[LDA] tetragonal WTaTe₈ in P422: volume = 28 Å³/atom
[GGA-PBEsol] rhombohedral SnTiCd₂O₆ in R3: volume = 12 Å³/atom
[MACE-MPA-0 (machine-learned potential)] rhombohedral Sc₅N₄P in R3̄m, biaxially strained by +4.5% in the (112̄0) plane: volume = 14 Å³/atom
[GFN1-xTB (tight binding)] wurtzite silicon carbide, biaxially strained by +0.8% in the (101̄0) plane: volume = 11 Å³/atom [observed: unstrained SiC (P63mc): volume 10.34 Å³/atom (diffraction)]
[SevenNet-l3i5 (machine-learned potential)] orthorhombic MnNa₂Cl₄ in Pbam: volume = 23 Å³/atom [observed: volume 22.66 Å³/atom (diffraction)]
[PET-OMat-S (machine-learned potential)] wurtzite cadmium selenide: volume = 30 Å³/atom [observed: volume 28.05 Å³/atom (diffraction)]
[PBE+U] TaVO5 in Cmcm: volume = 16 Å³/atom [observed: TaVO5 (Pnma): volume 16.19 Å³/atom (diffraction)]
[r²SCAN] tetragonal NbZrCN in P4/mmm: volume = 12 Å³/atom
[GGA-PBEsol] tetragonal Co₂EuP₂ in I4/mmm: volume = 14 Å³/atom
[PBE+D3(BJ)] monoclinic In₅AlAs₆ in Cm, uniaxial [010] strain of -1%: volume = 28 Å³/atom
[r²SCAN] Mn3PO7 in R3m: volume = 12 Å³/atom
[GGA-PBE] rhombohedral Ca₂PF in R3̄m: volume = 21 Å³/atom
[rVV10] trigonal FeCd₂ClBr₅ in P3m1, biaxially strained by -2.25% in the (0001) plane: volume = 27 Å³/atom
[GGA-PBE] cubic Bi₂Hg₃ in Pn3̄m: volume = 36 Å³/atom
[rev-vdW-DF2] W3MoSe7Te in P3m1, +3% uniaxial strain along [1-100]: volume = 22 Å³/atom
[GGA-PBEsol] cubic ZrZnK₂O₄ in F4̄3m, 6 GPa: volume = 20 Å³/atom
[PET-MAD-S 1.6 (machine-learned potential)] tetragonal MoCrO₆ in P4mm: volume = 14 Å³/atom
[GGA-PBEsol] trigonal Cu₃MgO₄ in P3m1: volume = 11 Å³/atom
[MACE-MPA-0 (machine-learned potential)] monoclinic Ge₇Se₆Te in C2/m, 4.5 GPa: volume = 22 Å³/atom
[MACE-MPA-0 (machine-learned potential)] orthorhombic MoIrO₅ in Amm2, biaxially strained by -2.4% in the (001) plane: volume = 13 Å³/atom
[PET-OMAD-S (machine-learned potential)] rhombohedral Mo₃W₂ in R3̄m, 10 GPa: volume = 15 Å³/atom
[LDA] orthorhombic Ti₄CN₃ in Pmmm, biaxially strained by -2% in the (010) plane: volume = 9 Å³/atom
[PBE+D3(BJ)] orthorhombic MoWTe₄ in Pmn2₁: volume = 24 Å³/atom
[rigid-ion Morse (force field)] BaSrTiZrO6 in F-43m, -1.6% biaxial strain in the (001) plane: volume = 13 Å³/atom
[revPBE] trigonal Al₂Co in P3̄m1: volume = 14 Å³/atom
[Stillinger-Weber (force field)] orthorhombic Hg₄CdS₅ in Imm2: volume = 25 Å³/atom
[CHGNet 0.3.0 (machine-learned potential)] Pb5C4Ge in P3m1 (remark: doubtful: it relaxed to a cell whose proportions differ from the given one's by over 8%): volume = 21 Å³/atom
[PET-OMat-S (machine-learned potential)] anticotunnite disodium sulfide: volume = 22 Å³/atom [observed: Na2S (Fm-3m): volume 23.39 Å³/atom (diffraction)]
[rev-vdW-DF2+U] tetragonal CdZnO₂ in P4/mmm, biaxially strained by +3.6% in the (100) plane: volume = 12 Å³/atom
[GGA-PBEsol] NiZnSn2 in P-3m1, -1% biaxial strain in the (11-20) plane: volume = 18 Å³/atom
[GGA-PBE] tetragonal Co₁₂MoNb₃ in P4/mmm, biaxially strained by +2% in the (001) plane: volume = 12 Å³/atom
[r²SCAN] rocksalt yttrium mononitride in Fm3̄m: volume = 15 Å³/atom [observed: volume 14.65 Å³/atom (diffraction)]